Simulation summary

CuPt-ordered InP$_{0.5}$As$_{0.5}$, +1% equibiaxial strain in (0001) | DFT (PBEsol) | volume per atom: 27.0 Å3/atom
cubic F$_6$K$_2$Si, +3% equibiaxial strain in (001) | DFT (LDA) | volume per atom: 12.8 Å3/atom; vs lab value: unstrained F6K2Si (Fm-3m): volume 14.47 Å³/atom (diffraction)
ordered Hf$_{0.5}$Ti$_{0.5}$SiO$_4$ (Immm) | PET-OMAD-S (machine-learned potential) | volume per atom: 9.6 Å3/atom
ordered Mg$_{0.5}$Zn$_{0.5}$O (R$\bar{3}$m) | vdW-DF-cx | volume per atom: 9.7 Å3/atom
titanium carbide TiC (P6$_3$mc) | PET-OMat-S (machine-learned potential) | volume per atom: 12.0 Å3/atom; vs lab value: TiC (Fm-3m): volume 10.13 Å³/atom (diffraction)
strontium titanium ruthenium oxide Sr$_2$TiRuO$_6$ (P4/mmm), +0.8% equibiaxial strain in (001) | PET-OMat-S (machine-learned potential) | volume per atom: 12.5 Å3/atom
In3GaSe4 (I-42m) | DFT (PBEsol) | volume per atom: 25.5 Å3/atom
Ba3SnTa2O9 (P63/mmc) | MACE-MPA-0 (machine-learned potential) | volume per atom: 17.0 Å3/atom
intermetallic CoPdNi (P3m1), +1.5% equibiaxial strain in (11$\bar{2}$0) | DFT (PBEsol) | volume per atom: 12.2 Å3/atom
L12 Ag3Au (Pm-3m) | WC | volume per atom: 16.9 Å3/atom
ordered InP$_{0.5}$Sb$_{0.5}$ (R$\bar{3}$m), +1% equibiaxial strain in (0001) | PET-OMat-S (machine-learned potential) | volume per atom: 25.1 Å3/atom
ordered Ge$_{0.4375}$Si$_{0.5625}$ (Pm), +2.4% equibiaxial strain in (010) | Tersoff (force field) | volume per atom: 21.9 Å3/atom
B2 RuTa | DFT (PBE) | volume per atom: 16.0 Å3/atom; vs lab value: volume 16.19 Å³/atom (diffraction)
ordered CdS$_{0.25}$Se$_{0.5}$Te$_{0.25}$ (Pm), -1% equibiaxial strain in (001) | DFT (LDA) | volume per atom: 27.9 Å3/atom
ordered Hg$_{0.5}$Zn$_{0.5}$S$_{0.5}$Te$_{0.5}$ (P$\bar{4}$m2) | Stillinger-Weber (force field) | volume per atom: 26.4 Å3/atom
GeMg$_2$O$_6$Ti (R3), under an applied pressure of 10 GPa | DFT (PBEsol) | volume per atom: 9.5 Å3/atom
lanthanum iron sulfide LaFeS$_3$ (Pm$\bar{3}$m) | DFT (LDA) | volume per atom: 17.9 Å3/atom
ordered Si$_{0.5}$Ge$_{0.2}$Sn$_{0.3}$ (R3m) | DFT (PBEsol) | volume per atom: 24.4 Å3/atom
orthorhombic TiNiSi (Pnma) | PET-MAD-S 1.6 (machine-learned potential) | volume per atom: 13.0 Å3/atom; vs lab value: volume 13.19 Å³/atom (diffraction)
manganese gallium nitride Mn$_3$GaN (Pm$\bar{3}$m) | DFT (PBEsol) | volume per atom: 10.3 Å3/atom; vs lab value: volume 11.85 Å³/atom (diffraction)
ruthenium hydride RuH$_3$ (R$\bar{3}$c) | DFT (PBE) | volume per atom: 6.5 Å3/atom
Co2PtNiSi4 (Pm), at 3 GPa | GFN1-xTB (tight binding) (remark: doubtful: it relaxed to a cell whose proportions differ from the given one's by over 8%) | volume per atom: 13.2 Å3/atom
copper indium gallium oxide Cu$_2$InGaO$_5$ (P6$_3$/mmc) | DFT (PBE) | volume per atom: 12.1 Å3/atom
Sb4S3Te3 (C2/m) | rVV10 | volume per atom: 30.4 Å3/atom